Within DFT (r2SCAN), monoclinic Be<sub>2</sub>VMg (space group #10) is found to have a ρ of 2.96 g/cm^3, a decomposition energy (negative if stable) of 239 meV atom⁻¹, an E<sub>coh</sub> per atom of 3.44 eV atom⁻¹ and a D(E<sub>F</sub>) of 0.29 per eV per atom.
Within hybrid DFT (HSE06), LiNbO3-type MgGeO<sub>3</sub> is found to have a calculated energy gap of 4.64 eV. Experiment gives MgGeO3 (Pbca) an optical gap of 5.68 eV (polycrystal, 295 K, diffuse reflectance).
The (010) face of orthorhombic InAgS<sub>2</sub> was studied in DFT (r2SCAN), where its IP equals 6.03 eV.
In2SiS5 (space group P63/mmc) was studied in r²SCAN+rVV10, where its average volume per atom equals 21.6 A^3/atom.
orthorhombic MnNBr (space group #59) was studied in r²SCAN+rVV10, where its ρ equals 4.96 g/cm^3, its decomposition energy (negative if stable) equals 265 meV atom⁻¹ and its E<sub>coh</sub> per atom equals 3.82 eV atom⁻¹.
Within DFT-PBEsol, the (211) surface of MnThN3 (space group Pm-3m) is found to have a work function φ of 5.02 eV.
Within DFT (r2SCAN), hexagonal CrN (space group #187) is found to have a net magnetic moment μ of 0.00 μB/atom.
Within r²SCAN+U, orthorhombic CoCu<sub>2</sub>O<sub>2</sub> (space group #66) is found to have a ρ of 4.39 g/cm^3 and a decomposition energy (negative if stable) of 135 meV atom⁻¹.
The (021) face of orthorhombic AlMnTa (space group #63) was studied in DFT (r2SCAN), where its E<sub>surf</sub> equals 2.50 J/m2.
orthorhombic NiSi<sub>2</sub> (space group #63) was studied in DFT (r2SCAN), where its formation energy equals 0.00 eV atom⁻¹. Experimentally, NiSi2 (Fm-3m) has a formation enthalpy of -94.2 kJ/mol (298 K).
Within the RPA on formation and cohesion (on r²SCAN's orbitals), monoclinic BeAs<sub>2</sub>O<sub>6</sub> (space group #5) is found to have a formation energy in the random phase approximation of -1.75 eV atom⁻¹ and a cohesive energy E<sub>coh</sub> from ACFDT-RPA of 4.37 eV atom⁻¹.
Within hybrid DFT (HSE06), tetragonal Ra<sub>2</sub>Fe<sub>3</sub>O<sub>8</sub> (space group #121) is found to have a formation energy of -1.92 eV atom⁻¹.
Within DFT (r2SCAN), cubic AlO<sub>4</sub>N (space group #216) is found to have a shear modulus G of 17 GPa and a Young's modulus of elasticity of 46 GPa.
Within DFT (r2SCAN), the (0001) face of hexagonal Mo<sub>3</sub>VLi<sub>2</sub>N<sub>6</sub> (space group #182) is found to have a work function φ of 2.68 eV.
tetragonal Ag<sub>2</sub>CuHf (space group #129) was studied in DFT (r2SCAN), where its formation energy equals -0.06 eV atom⁻¹.
Within r²SCAN+rVV10, HgInSe (space group R-3m) is found to have an average volume per atom of 30.8 A^3/atom.
monoclinic MoTi<sub>2</sub>Te<sub>4</sub> (space group #11) was studied in DFT (r2SCAN), where its formation energy equals -0.60 eV atom⁻¹.
tetragonal TaIrO<sub>5</sub> (space group #129) was studied in r²SCAN+rVV10, where its average volume per atom equals 13.0 A^3/atom.
orthorhombic Co<sub>2</sub>UB (space group #63) was studied in DFT (r2SCAN), where its net magnetic moment μ equals 0.20 μB/atom.
Within DFT (r2SCAN), monoclinic AlGaBN<sub>3</sub> (space group #4) is found to have a calculated energy gap of 2.94 eV.
Within DFT (r2SCAN), rhombohedral GeIrO<sub>4</sub> (space group #166) is found to have a ρ of 7.75 g/cm^3, a decomposition energy (negative if stable) of 299 meV atom⁻¹, an E<sub>coh</sub> per atom of 4.81 eV atom⁻¹ and a D(E<sub>F</sub>) of 0.39 per eV per atom.
orthorhombic CdCaK<sub>2</sub>Sb<sub>2</sub> (space group #26) was studied in G0W0 with spin-orbit coupling, where its calculated energy gap equals 1.10 eV.
cubic Ta<sub>4</sub>LaO<sub>12</sub> (space group #229) was studied in DFT (r2SCAN), where its ρ equals 7.16 g/cm^3, its decomposition energy (negative if stable) equals 104 meV atom⁻¹, its E<sub>coh</sub> per atom equals 7.18 eV atom⁻¹ and its D(E<sub>F</sub>) equals 0.20 per eV per atom.
The (100) face of cubic SnGe<sub>7</sub> (space group #215) was studied in DFT (r2SCAN), where its E<sub>surf</sub> equals 0.99 J/m2.
Within DFT (r2SCAN), triclinic RuCaBa<sub>2</sub>Sb<sub>3</sub> (space group #2) is found to have a formation energy of -0.92 eV atom⁻¹.
Be5Te3Se2 (space group I-4m2) was studied in DFT (r2SCAN), where its ρ equals 4.77 g/cm^3, its decomposition energy (negative if stable) equals 34 meV atom⁻¹ and its E<sub>coh</sub> per atom equals 3.71 eV atom⁻¹.
The (100) face of tetragonal AgBI<sub>4</sub> (space group #82) was studied in DFT (r2SCAN), where its IP equals 6.27 eV.
Within DFT (r2SCAN), tetragonal Ta<sub>2</sub>CN (space group #141) is found to have a ρ of 14.76 g/cm^3, a decomposition energy (negative if stable) of 160 meV atom⁻¹, an E<sub>coh</sub> per atom of 7.94 eV atom⁻¹ and a D(E<sub>F</sub>) of 0.40 per eV per atom.
BaGeO2 (space group P-1) was studied in DFT (r2SCAN), where its ρ equals 5.44 g/cm^3.
tetragonal Co<sub>4</sub>MnTiGe<sub>2</sub> (space group #123) was studied in DFT (r2SCAN), where its maximum magnetic moment on an individual atom equals 3.32 μB, its net magnetization equals 0.86 T, its spin polarization ratio at the Fermi energy (absolute value) equals 100 % and its lowest energy among non-FM spin configurations, referenced to FM equals 14 meV per magnetic atom. Experiment gives Co2Mn0.5Ti0.5Ge (alloy, Fm-3m) a saturation moment per atom of 0.85 μB (low temperature compared to Tc, SQUID magnetometry).
hexagonal Al<sub>2</sub>Ga<sub>3</sub>N<sub>5</sub> (space group #187) was studied in DFT (r2SCAN), where its ρ equals 4.61 g/cm^3, its decomposition energy (negative if stable) equals 260 meV atom⁻¹ and its E<sub>coh</sub> per atom equals 4.75 eV atom⁻¹.
tetragonal Fe<sub>4</sub>Nb<sub>4</sub>TaGe<sub>4</sub> (space group #87) was studied in DFT (r2SCAN), where its average volume per atom equals 15.1 A^3/atom.